[LDA] wurtzite AlN with Zn on 8.33% of the cation sites and Zr on 8.33% of the cation sites, (0001) film at -2% biaxial strain, one quasi-random Al40Zn4Zr4N48 cell (remark: not checked against measurements): lattice parameter a = 3.084 Å, c-axis lattice parameter = 5.049 Å
[r²SCAN] polar Pca2₁ Hf0.5Zr0.5O2 containing Sc on 12.5% of cation sites together with compensating O-site vacancies on 3.12% of O sites, zero external stress, random alloy modelled by one Hf14Zr14Sc4O62 SQS (remark: not checked against measurements): lattice parameter a = 5.235 Å, cell length b = 5.054 Å, c-axis lattice parameter = 5.096 Å
[LDA] anatase TiO2 with 1 Ge for Ti in 8 formula units, stress-free, space group P-42m, the ideal anatase cell's axes a ≤ b (remark: not checked against measurements): lattice parameter a = 3.725 Å, unit-cell dimension b = 3.725 Å, c-axis lattice constant = 9.497 Å, V/Z = 32.94 Å^3
[r²SCAN] wurtzite GaN with In on 16.7% of the cation sites, (0001) film at +3% biaxial strain, one quasi-random Ga40In8N48 cell (remark: not checked against measurements): lattice parameter a = 3.341 Å, c-axis lattice parameter = 5.187 Å
[PBEsol] polar Pca2₁ Hf0.5Zr0.5O2 containing Mg on 3.12% of cation sites together with compensating O-site vacancies on 1.56% of O sites, (111) film, +1% biaxial strain, one Zr16Hf15MgO63 SQS (remark: not checked against measurements): lattice parameter a = 5.258 Å, cell length b = 5.059 Å, c-axis lattice parameter = 5.080 Å
[r2SCAN+rVV10] wurtzite Al0.83Sc0.17N with 4.17% In on the cation sublattice, zero external stress, random alloy modelled by one Al38Sc8In2N48 SQS (remark: not checked against measurements): lattice parameter a = 3.193 Å, c-axis lattice parameter = 5.044 Å
[r²SCAN] orthorhombic YRuB2 in Pnma, #62, c > a > b: lattice parameter a = 5.900 Å, unit cell dimension b = 5.307 Å, c-axis lattice parameter = 6.354 Å
[r²SCAN] CsCl-type ScCu: lattice parameter a = 3.2369 Å; vs experimental value: a = 3.256 Å (diffraction)
[r2SCAN+rVV10] AlN (wurtzite), Si content 6.25% of cation sites, compensating cation vacancies 2.08% of cation sites, (0001) film, 0% biaxial strain, one Al44Si3N48 SQS (remark: not checked against measurements): lattice parameter a = 3.095 Å, c-axis lattice parameter = 4.966 Å
[r²SCAN] polar orthorhombic (Pca21) HfO2 with La on 3.12% of the cation sites and Nb on 3.12% of the cation sites, stress-free, one quasi-random Hf30LaNbO64 cell (remark: not checked against measurements): lattice parameter a = 5.264 Å, cell length b = 5.049 Å, c-axis lattice parameter = 5.078 Å
[r²SCAN] hcp elemental ruthenium: lattice parameter a = 2.704 Å, c-axis lattice parameter = 4.262 Å; vs experimental value: a = 2.71, c = 4.28 Å (hexagonal)
[LDA] In-doped rocksalt Al0.75Sc0.25N with 4.17% of the cation sites substituted, zero external stress, random alloy modelled by one Al34Sc12In2N48 SQS (remark: not checked against measurements): lattice parameter a = 4.166 Å